Computed values

ordered In₀.₅Ga₀.₅N (P3m1, No. 156) / GGA-PBE / volume 13.9 Å³ per atom
GaIn₂YO₆ (R3, No. 146), on the lattice of BiIn2GaO6 / GGA-PBE / bulk modulus 126 GPa
SnTiBa₂O₆ (Pmm2, No. 25), +0.5% biaxial strain in the (010) plane / rigid-ion Morse (force field) (remark: doubtful) / volume 13.5 Å³ per atom
α-tin monoxide (P4/nmm, No. 129) / LDA / volume 16.7 Å³ per atom [lab value: volume = 18.13 Å³/atom (296 K, diffraction)]
K3Cu3As2 (R-3m), +3% biaxial strain in the (0001) plane / LDA / volume 23.3 Å³ per atom
ordered Na₂S₀.₅Se₀.₅ (Amm2, No. 38) / GGA-PBE / mean electron effective mass 0.20 electron masses
Al₂Mo (I4/mmm, No. 139) / GGA-PBE / lowest optical phonon at the zone centre (negative if imaginary) 239.3 cm⁻¹
HfPbAg₂O₄ (P-3m1, No. 164) / MACE-MPA-0 (machine-learned potential) (remark: without LO-TO splitting) / highest zone-center phonon frequency 501 cm⁻¹
Pt₂Si (diplatinum silicide) (Fm-3m, No. 225) / GGA-PBE / bulk modulus 209 GPa
Mo4SSeTe6 (Pm), +1% uniaxial strain along [010], other dimensions held / LDA / calculated smallest direct gap 0.610 eV
TaTiO₄ (Cmmm, No. 65), -3% uniaxial strain along [010] / CHGNet 0.3.0 (machine-learned potential) / volume 11.3 Å³ per atom
Hg6SSe3Te2 (P3m1) / PET-OMat-S+D3(BJ) (machine-learned potential) / volume 30.8 Å³ per atom
Mo₂W₂ZrHf (Imm2, No. 44) / rev-vdW-DF2 / density of states within about 0.2 eV of the Fermi level 0.489 states/eV per atom
BiSbSe₄ (Cmcm, No. 63) / PET-OMat-S (machine-learned potential) / formation energy -0.04 eV per atom
MoAg₃ (Fm-3m, No. 225) / GGA-PBE (remark: not the ground state) / largest spin moment on one atom 0.757 μB
GaLiAs₂O₇ (C2, No. 5) / MACE-MPA-0 (machine-learned potential) / volume 11.9 Å³ per atom